According to GGA-PBEsol, tetra-auricupride (AuCu) (+2% strain applied along the [100] axis) (remark: doubtful) has an E(ε) − E(0) of 1.936 meV/atom.

At the PBEsol+DMFT level, Nb₂Pd (I4/mcm) shows a largest paramagnetic-state d-shell local moment at long times of 0.166 Bohr magnetons, a max. d-shell μ_inst of 1.775 Bohr magnetons and a mass enhancement factor of 1.143.

According to LDA, tungsten diarsenide (P6₄22) has a N(E) within ~0.2 eV of E_F of 0.476 states/eV per atom.

According to r²SCAN, Ga₅SbAs₄ (I4̄m2) (remark: without LO-TO splitting) has a maximum zone-center phonon frequency (no LO-TO splitting) of 272 cm-1.

According to r²SCAN, Rb2PdHg2Cl8 (C2/m) has a cell volume per atom of 28.4 Å^3/atom. As measured, it has a volume of 27.85 Å³/atom (diffraction).

At the MVS level, Eu₂O₂S (P3̄m1) shows a N(E) within ~0.4 eV of E_F of 0.557 states/eV per atom, a spin polarisation of the electronic states near the Fermi level of 99.02 % and a largest atomic spin magnetic moment of 5.971 Bohr magnetons.

At the GGA-PBEsol level, In₅AlAs₆ (R3) shows a stiffness matrix element C44 of 22.69 GPa, a Poisson's ratio (Voigt–Reuss–Hill average) of 0.294, a calculated Vickers hardness (empirical relation) of 4.140 GPa, a longitudinal sound speed in the polycrystalline material of 4.193 km s⁻¹, an isotropic aggregate V_S of 2.264 km s⁻¹ and a Debye temperature from elastic wave velocities of 250.2 K.

According to HSEsol, CsAcTeSe (R3m) has a theoretical smallest direct gap of 2.978 eV.

At the mBEEF level, Mg₄InGaBi₂N₈ (Pm) shows an electron effective mass m* of 0.13 m₀.

According to optB88-vdW, δ-YH2 (Fm-3m) has a N(E) within ~0.4 eV of E_F of 0.226 states/eV per atom.

At the LDA level, Sn6STe5 (P-3m1) (-4.5% biaxial strain in the (10-10) plane) (remark: doubtful: differences from other cells or methods may come from unequal k-meshes, smearings or other settings) shows a lowest zone-center optical phonon frequency (negative if imaginary) of 30.36 cm-1.

At the r²SCAN level, Ca₂PF (Pmmn) (biaxial ε_∥ = +1%, (001) plane) shows a lowest zone-center optical phonon frequency (negative if imaginary) of 94.81 cm-1.

At the r2SCAN+SOC level, ZrCuGa₂ (P4/mmm) (P = 1.5 GPa) shows a N(E) within ~0.2 eV of E_F of 0.328 states/eV per atom and a mean magnitude of the group velocity on the Fermi surface of 6.416 10⁵ m/s.

At the HSE level, Ga₅PAs₄ (I4̄) shows a cell volume per atom of 22.4 Å^3/atom.

At the HSE level, stannous telluride (Pnma) (P = 1 GPa) shows a theoretical E_gap of 0.28 eV. In experiments on SnTe (phase not stated), the band gap is 0.3 eV (8e+20 carriers per cm³, 4.2 K, p-type, tunnelling).

According to r2SCAN+rVV10, Ti₄Mn (I4/m) has a ΔE_f of -0.07 eV per atom.

At the GGA-PBEsol level, InAl₄N₅ (R3̄m) shows a bulk modulus B_0 of 242 GPa.

At the GGA-PBEsol level, Hf₂SiO (P6₃/mmc) shows a cell volume per atom of 14.3 Å^3/atom.

According to GFN1-xTB (tight binding), InGa₃P₂As₂ (R3m) (+1.12% shear, axes [0001] and [11̄00]) has an E(ε) − E(0) of 0.250 meV/atom and a shear stress σ_s of 0.303 GPa.

At the GGA-PBEsol level, CsRb₇Te₄ (Pm) shows a ΔE_f of -0.98 eV per atom.

According to MACE-MPA-0 (machine-learned potential), FeIr₃Al₂ (P3̄m1) has a cell volume per atom of 13.8 Å^3/atom.

At the HSE level, LuAgOSe (P4/nmm) shows a theoretical E_gap of 1.81 eV.

At the r²SCAN level, BC8 elemental silicon (biaxial ε_∥ = +0.5%, (111) plane) shows an E(ε) − E(0) of 0.611 meV/atom and an average in-plane stress (σ_xx + σ_yy)/2 (tensile > 0) of 1.077 GPa.

At the LDA level, As₄Te₃ (R3̄m) shows a ΔE_f of 0.01 eV per atom.